Simulation summary

## WMoS2Se2 (P3m1)
GW (G0W0 from PBEsol) results
theoretical energy gap: 1.14 eV
measured: WMoS2Se2 (alloy, P63/mmc): optical gap = 1.74 eV (nanostructure, UV-Vis absorbance)

## GeS2 (germanium(IV) sulfide), freestanding sheet, ε_biax = +1.6% in plane
SCAN results
strain energy per atom: 3.139 meV atom⁻¹
average in-plane stress σ2D (+ tensile, − compressive): 1.210 N/m

## AgCrS4Zr (P2/m)
PBEsol results
remark: doubtful: it includes the strain energy of another functional's geometry
formation enthalpy: -0.92 eV per atom

## MgO2Zn (P3m1), +1.5% uniaxial deformation along [0001]
PBEsol results
CBM effective mass: 0.26 m0

## Bi2Pd (I4/mmm), (001) plane strained biaxially by +2.4%, remaining dimensions unchanged
LDA results
DOS within ~0.2 eV of EF: 0.409 states/eV per atom
average vF: 8.429 10⁵ m/s
strain energy per atom: 15.30 meV atom⁻¹
average in-plane normal stress (+ tensile, − compressive): 4.033 GPa

## Mo3N4W (Imm2), -1.2% uniaxial deformation along [001]
LDA results
unit-cell parameter a: 2.844 Å
lattice parameter b: 11.33 Å
c lattice constant: 4.852 Å
density ρ: 11.21 g cm⁻³
mean nearest-neighbour distance: 2.143 Å
shortest Mo nearest-neighbour distance: 2.143 Å

## As4CrNa6 (P6_3mc)
PBE results
atomic volume: 24.8 Å^3/atom

## CTeZr2 (P6_3/mmc)
LDA (VWN) results
theoretical energy gap: 0.00 eV

## WS2, sheet, +3% biaxial strain in its plane
MS2 results
E_vac − E_CBM: 4.43 eV

## AgBr4CuRb (P4_2/mmc), ε_biax = +2% in the (100) plane
PBEsol results
DOS within ~0.4 eV of EF: 0.201 states/eV per atom
strain energy per atom: 2.272 meV atom⁻¹
average in-plane normal stress (+ tensile, − compressive): 0.487 GPa

## AsLi2O6Ta (R-3), using the Li2TaNbO6 cell parameters
PBEsol results
mean nearest-neighbour distance: 1.940 Å
average distance from the As site to its 6 nearest neighbors: 1.880 Å

## As4BaCaPd4 (I4/mmm)
PBEsol results
DOS within ~0.2 eV of EF: 0.378 states/eV per atom